Relaxed structures from a DFT study of BAs (F-43m) with C on 1.56% of the As sites (5.7×10²⁰ cm⁻³); periodic array of neutral dopants, at the undoped r2SCAN lattice

They can include metastable forms, forms that only their symmetry keeps from distorting, and reference structures, such as a clean host or a free molecule. Many lattices were held, and may come from another functional.

A doped cell (63 As, 64 B and 1 C atoms), relaxed in r2SCAN on the undoped crystal's lattice:
128
Lattice="0 9.5689 9.5689 9.5689 0 9.5689 9.5689 9.5689 0" pbc="T T T"
B 2.368 2.388 0.024
B 4.785 4.784 0.001
B 7.181 7.201 0.024
As 1.145 1.19 1.247
As 3.581 3.586 1.199
As 5.983 5.988 1.199
As 8.379 8.424 1.247
B 4.781 2.391 2.394
B 2.368 4.76 2.397
B 7.178 4.788 2.394
B 4.809 7.201 2.397
B 7.374 9.767 2.59
B 9.371 11.763 2.59
As 3.579 1.196 3.588
As 1.145 3.537 3.594
As 5.979 3.59 3.589
As 3.588 5.981 3.589
As 8.373 5.99 3.588
As 6.032 8.424 3.594
As 10.714 8.424 3.582
C 8.373 10.765 3.588
B 9.371 9.767 4.587
B 7.374 11.763 4.587
B 4.781 0.002 4.783
B 7.176 2.393 4.785
B 4.784 4.785 4.787
B 9.567 4.788 4.783
B 2.393 7.176 4.787
B 7.172 7.184 4.789
B 11.937 7.201 4.78
B 4.792 9.564 4.789
B 11.954 11.966 4.789
B 9.574 14.346 4.789
As 8.367 8.424 5.929
As 6.032 10.759 5.929
As 10.714 10.771 5.929
As 8.379 13.106 5.929
As 5.979 1.197 5.982
As 3.586 3.587 5.98
As 8.372 3.59 5.982
As 1.195 5.978 5.98
As 5.982 5.983 5.98
As 10.762 5.988 5.978
As 3.591 8.374 5.98
As 13.15 8.375 5.978
B 7.178 0.002 7.18
B 4.784 2.395 7.178
B 9.567 2.391 7.18
B 2.393 4.785 7.177
B 7.174 4.785 7.178
B 11.96 4.784 7.176
B 0.003 7.176 7.178
B 4.784 7.176 7.177
B 9.564 7.201 7.152
B 14.354 7.177 7.176
B 2.393 9.566 7.178
B 7.172 9.564 7.169
B 11.937 9.573 7.152
B 4.809 11.957 7.152
B 9.574 11.966 7.169
B 7.181 14.329 7.152
As 8.373 1.196 8.382
As 5.982 3.587 8.375
As 10.762 3.586 8.38
As 3.588 5.981 8.373
As 8.372 5.981 8.373
As 13.157 5.981 8.373
As 1.195 8.374 8.375
As 5.982 8.374 8.37
As 10.762 8.375 8.366
As 15.552 8.375 8.38
As 3.588 10.764 8.373
As 8.373 10.765 8.364
As 13.157 10.766 8.373
As 5.983 13.155 8.366
As 10.764 13.156 8.37
As 8.373 15.549 8.373
B 4.784 4.785 9.569
B 9.564 4.76 9.593
B 2.393 7.176 9.569
B 7.174 7.176 9.568
B 11.96 7.177 9.57
B 4.784 9.566 9.568
B 9.567 9.57 9.566
B 14.378 9.573 9.593
B 7.178 11.96 9.566
B 11.962 11.964 9.568
B 16.741 11.966 9.576
B 9.572 14.354 9.568
B 9.574 19.133 9.576
As 8.367 3.537 10.816
As 5.982 5.978 10.766
As 10.762 5.974 10.768
As 3.586 8.374 10.766
As 8.372 8.371 10.764
As 13.164 8.375 10.768
As 5.979 10.765 10.764
As 10.766 10.765 10.764
As 15.601 10.771 10.816
As 8.373 13.159 10.764
As 13.16 13.156 10.766
As 10.764 15.552 10.766
B 4.784 7.176 11.958
B 9.567 7.173 11.963
B 7.176 9.568 11.961
B 11.964 9.57 11.963
B 9.569 11.962 11.961
B 14.361 11.966 11.956
B 16.741 14.346 11.956
B 11.962 14.354 11.958
B 9.574 16.753 11.956
B 11.954 19.133 11.956
As 8.373 5.971 13.157
As 5.979 8.371 13.157
As 10.766 8.371 13.158
As 8.373 10.765 13.157
As 13.166 10.765 13.157
As 15.601 13.106 13.151
As 10.766 13.159 13.157
As 13.157 15.549 13.157
B 14.378 14.329 14.349
B 7.178 7.173 14.352
B 9.569 9.568 14.354
B 11.964 11.96 14.352
As 13.164 13.155 15.547
As 15.552 15.542 15.547
As 8.373 8.371 15.551
As 10.766 10.765 15.551
